Simulation summary

MnSe (Fm-3m) / GGA-PBEsol / cell volume per atom: 19.0 Å³ per atom [expt.: MnSe (P63mc): volume = 24.70 Å³/atom (diffraction)]
cubic SrTiO3 (Pm-3m), +0.5% uniaxial strain along [111] / HSE06 (remark: doubtful: it includes the strain energy of another functional's geometry) / E_strained − E_unstrained: -0.936 meV atom⁻¹
In2AlPAs2 (Cm, monoclinic), under 8 GPa / GGA-PBEsol / harmonic average of the effective mass of holes over crystal directions: 0.162 m₀
AgCu5Al2 (R-3m) / EAM (force field) / cell volume per atom: 13.8 Å³ per atom
SnSi9 (R3m) / MACE-MPA-0 (machine-learned potential) / bulk modulus K: 79 GPa
TiSiC2 (P3m1), +1.5% biaxial strain in the (0001) plane / r²SCAN / harmonic average of the effective mass of holes over crystal directions: 0.660 m₀ / E_strained − E_unstrained: 5.847 meV atom⁻¹ / mean biaxial stress (tension positive): 5.716 GPa
Pb2ZnCl6 (I4/mmm, tetragonal) / HSE06@PBE / computed lowest direct bandgap: 4.005 eV
Cr2S3 (R-3, rhombohedral) / B3LYP / computed band gap Eg: 1.66 eV [expt.: band gap = 0.98 eV (powder, UV-Vis absorption)]
MnGaTe2I (P2/m, monoclinic) / r²SCAN / largest local magnetic moment (spin contribution): 4.389 μB
ordered ZnS0.75Te0.25 (Cm, monoclinic), biaxial ε∥ = -3%, (001) plane / GGA-PBE / computed lowest direct bandgap: 0.597 eV
Ti4AlN3 (P63/mmc), +1% biaxial strain in the (0001) plane / GGA-PBEsol / lattice strain perpendicular to the (0001) planes: -0.544 %
Pt3Pd5Si8 (Pm, monoclinic) / r²SCAN+rVV10 / D(E) averaged from about 0.4 eV below to about 0.4 eV above EF: 0.242 states/eV per atom
GaS (Fm-3m) / r²SCAN+rVV10 / cell volume per atom: 17.5 Å³ per atom [expt.: GaS (P63/mmc): volume = 21.57 Å³/atom (diffraction)]
Ga4PAs2Sb (Pmm2, orthorhombic) / GGA-PBE (remark: doubtful: it includes the strain energy of another functional's geometry) / E_f: -0.28 eV/atom
TiTaRe2 (Pmmm) / PET-OMAD-S (machine-learned potential) / E_f: -0.25 eV/atom
Ru6Ir (P-3m1, trigonal), under 1.5 GPa / GGA-PBEsol / length of lattice vector a: 2.690 Å / lattice parameter c: 29.84 Å / crystal density: 14.19 g/cm3 / ⟨dNN⟩: 2.624 Å / min. Ru–1NN distance: 2.595 Å / first-shell Ru bond distance (max.): 2.690 Å